compound & symmetry & case & expt. & method & mean atomic volume [Å³/atom] \\
\hline
Sb$_3$AsTe$_3$ & R$\bar{3}$m, No. 166 & - & - & r2SCAN+D3(BJ) & 30 \\
Ag$_4$AlGa$_3$S$_8$ & C2, No. 5 & - & - & SevenNet-l3i5 (machine-learned potential) & 22 \\
LiInGeS$_4$ & I$\bar{4}$, No. 82 & - & - & DFT-HSE06 & 24 \\
Sn$_4$Ta$_4$TeSe$_3$ & I4mm, No. 107 & -1% biaxial strain parallel to (001) & - & rVV10 & 24 \\
HfVSn$_2$S$_8$ & P3m1, No. 156 & +1% biaxial strain parallel to (0001) & - & rev-vdW-DF2 & 22 \\
Sr$_2$AsI & R$\bar{3}$m, No. 166 & - & - & DFT-HSE06 & 36 \\
Ba2LaTaO6 & R-3 & at 6 GPa & - & rSCAN & 15 \\
Nb & Im-3m & - & volume 17.98 Å³/atom (diffraction) & HISS+SOC & 18 \\
BaPrAlO4 & Cmcm & - & - & DFT-r2SCAN & 13 \\
Cu$_2$TeI$_6$ & R$\bar{3}$, No. 148 & - & - & r2SCAN+D3(BJ) & 35 \\
MgInAlTe4 & I-4 & - & - & PBE0 & 34 \\
MgLa$_2$SiSe$_6$ & R$\bar{3}$, No. 148 & - & - & DFT-r2SCAN & 24 \\